Calculated properties

## Nd2O3 (P-3m1)
SevenNet-0 (machine-learned potential) results
formation energy: -3.4 eV per atom
expt.: formation enthalpy -1807 kJ/mol (298.15 K)

## orthorhombic InAlSb₂ (Pmn2₁), +1.5% biaxial strain parallel to (100), zero out-of-plane strain
PBEsol results
mean distance to the nearest neighbour: 2.727 Å
shortest distance from In to its first shell of neighbours: 2.816 Å
longest distance from In to its first shell of neighbours: 2.853 Å

## monoclinic HfWTi₂Si₄ (Pm), (001) in-plane biaxial strain of -3%
PBEsol results
volume: 14 Å³ per atom

## 24R-silicon carbide, uniaxial strain ∥ [0001]: -0.75%
LDA results
volume: 10 Å³ per atom
expt.: unstrained SiC (24-layer polytype, R3m): volume 10.37 Å³/atom (diffraction)